First-principles data

- Al₂NiRu₄W in R3̄m: OFR2 (remark: doubtful: it includes the strain energy of another functional's geometry) formation energy -0.32 eV/atom
- Hg₄Mg₂SSe₅ in P3m1, biaxial ε∥ = -3%, (0001) plane: PBEsol E_strain 12.79 meV/atom, half-trace of the in-plane stress tensor (compression negative) -2.472 GPa
- CuPdTi₈Zn₂ in I4/mmm: PBEsol B0 134 GPa
- L12 Pt₃V, biaxial ε∥ = +2%, (001) plane: PBEsol net spin moment 0.32 μB/atom; vs experiment: unstrained Pt3V (Pm-3m): saturation moment per atom 0.025 μB (4.2 K, high-field magnetization to 150 kOe)
- Cr₂MnSe₆Si in R3: HSE06 volume 20.5 Å³ per atom
- NiRu₃W in Cm: vdW-DF3-opt1 DOS near EF (about ±0.2 eV) 0.831 states/eV per atom
- Sb4SSeTe4, sheet, +2% uniaxial strain along a shortest lattice vector: HSE06@PBE computed bandgap energy 1.12 eV
- CaFeRaSe₆Sr in F4̄3m: PBEsol+U DOS near EF (about ±0.2 eV) 0.659 states/eV per atom, spin polarization near EF 20.29 %, largest on-site spin moment 3.667 Bohr magnetons
- Mg₂S₂SeZn in I4mm: LDA volume 17.2 Å³ per atom
- HfZr2Pt4Ge4 in Immm: PET-OMat-S (machine-learned potential) volume 17.5 Å³ per atom
- CoMnNiPt₆ in Fmm2: r2SCAN net spin moment 0.92 μB/atom
- ordered Hf₀.₂₅Zr₀.₅Ti₀.₂₅Te₂ in P2/m: r²SCAN+D3(BJ) minimum first-shell distance around Hf 2.863 angstrom, longest Hf–neighbour distance in the first coordination sphere 2.869 angstrom
- GaO₅SrTa in C2/c, under uniaxial strain of -1.5% in the [010] direction: HSE06 volume 13.7 Å³ per atom
- Br₆GaW in F4̄3m: r2SCAN density 4.569 g cm⁻³, average nearest-neighbor distance ⟨dNN⟩ 2.624 angstrom, lattice constant a 10.21 angstrom, average first-shell bond length around the Br site 2.483 angstrom
- Mn2Co21B6 in Fm-3m, -1.5% biaxial strain in the (001) plane: PET-OMat-S (machine-learned potential) E_strain 5.754 meV/atom, half-trace of the in-plane stress tensor (compression negative) -6.497 GPa
- Mg₇MnO₈ in P4/mmm, under uniaxial strain of +1% in the [110] direction: mBJ energy at which optical absorption first reaches 10 per micrometre 6.742 eV, spectral reflectance at 589 nm 5.918 %, optical constant n at 589 nm 1.643, imaginary refractive index (589 nm) 0.000, optical constant n at 193 nm 1.905, imaginary refractive index (193 nm) 0.051
- silica in P6₂22, under uniaxial strain of +0.8% in the [0001] direction: HSE06@PBE computed direct band gap 7.688 eV; vs experiment: unstrained SiO2 (P42/mnm): optical gap 8.75 eV (single crystal, 290 K, optical absorption threshold)
- C₃H₆N₈ in P1̄, (001)-plane biaxial strain: +2%, cell clamped out of plane: r²SCAN+D3(BJ) (remark: doubtful) hole effective mass mh* harmonically averaged over directions 3.136 m_0
- C₄H₁₂Cl₂CoN₂₀ in P4nc: DD-RSH-CAM largest on-site spin moment 0.933 Bohr magnetons
- CaCl₆CsSb in P312, biaxial ε∥ = -0.5%, (0001) plane: PBEsol computed direct band gap 3.521 eV
- ordered InP₀.₈Sb₀.₂ in I4̄m2, under uniaxial strain of -0.75% in the [001] direction: GFN1-xTB (tight binding) E_strain 0.208 meV/atom, uniaxial stress (tension positive) -0.315 GPa
- 2H-ScCuO2 in P63/mmc: rigid-ion Morse (force field) volume 12.7 Å³ per atom; vs experiment: volume 12.74 Å³/atom (290 K, diffraction)
- AgGe₂SnTe₄ in P2/m, +1.5% [010] uniaxial strain, lateral dimensions fixed: LDA DOS near EF (about ±0.2 eV) 0.469 states/eV per atom
- C₁₂H₃₀I₄N₂ in C2/m: r²SCAN+D3(BJ)-ATM (remark: doubtful) me* 2.57 m_0
- ordered Ga₀.₂Al₀.₈P₀.₄As₀.₆ in R3m: PET-OMat-S (machine-learned potential) formation energy -0.50 eV/atom
- Al₆C₃N₂ in R3̄m, under uniaxial strain of -0.5% in the [11̄00] direction: HSE06 computed bandgap energy 0.28 eV
- CaO₃Sb in C2/m: HSE06 θD^el 460.8 K
- CuHf₃ in P4/mmm: AM05 DOS near EF (about ±0.2 eV) 0.831 states/eV per atom, ⟨vF⟩ 2.917 10⁵ m/s
- AuPdS₄V₂ in P3̄1m: PET-MAD-S 1.6 (machine-learned potential) polycrystalline transverse sound velocity 2.768 km s⁻¹, θD^el 362.3 K
- SnSe, sheet: PBEsol IP 4.18 eV
- Ti3Co2Al3 in P-62m: r2SCAN DOS near EF (about ±0.2 eV) 0.424 states/eV per atom, G_VRH 84.26 GPa, Hill-averaged Young's modulus 212.6 GPa, elastic stiffness constant C11 266.0 GPa, elastic stiffness constant C12 102.0 GPa, elastic stiffness constant C13 93.01 GPa
- Ca₃In₂O₆ in I4/mmm: AM05 computed direct band gap 1.830 eV